First-principles data

| compound | symmetry | system | lab value | theory | remark | result |
|---|---|---|---|---|---|---|
| Sn2HfS5Se | #156 | - | - | HSE06 | - | computed smallest direct gap 1.961 eV |
| Mn7FeNi8 | #69 | uniaxial [100] strain of -1% | - | PBE | - | magnetic moment 2.15 μ_B/atom |
| Ba2PTaO6 | #123 | - | - | SevenNet-0 (machine-learned potential) | doubtful: it relaxed to a cell whose proportions differ from the given one's by over 8% | formation energy -2.40 eV per atom |
| Cs2Pb2Br3I3 | #65 | - | - | PBEsol | doubtful | mean clamped-ion dielectric constant 5.426; polarization-averaged long-wavelength refractive index 2.329 |
| KInSe2 | #115 | - | - | PBEsol | - | conduction-band effective mass 0.20 m_e |
| PbSnSSe | #25 | - | - | PET-OMat-S (machine-learned potential) | without LO-TO splitting | ω_max(Γ) 97 1/cm |
| Al3GaN4 | #221 | - | Al3GaN4 (alloy, P63mc): band gap 5.2 eV (film, doped, 295 K, photoluminescence) | GW (G0W0@PBE) | - | computed band gap 3.33 eV |
| HfZr2TiN4 | #25 | uniaxial [100] strain of +0.75% | - | PET-MAD-S 1.6 (machine-learned potential) | - | mean atomic volume 11.5 Å3/atom |
| cobalt(III) phosphate | #152 | - | CoPO4 (Pnma): ordered moment 3.1 μB (for Co, neutron powder diffraction) | r2SCAN | - | maximum spin magnetic moment on a single atom 2.869 μ_B |
| HfMoN2 | Pnnm | -1% uniaxial strain along [010] | - | PBEsol | - | longest N bond length in the first coordination shell 2.222 Å; mean strain normal to the load axis 0.290 % |
| WSeTe | #164 | - | - | HSE06@PBE | - | computed band gap 1.09 eV |
| Cs2KInI6 | #225 | -1.2% (001) biaxial strain | - | PBEsol | - | mean atomic volume 45.9 Å3/atom |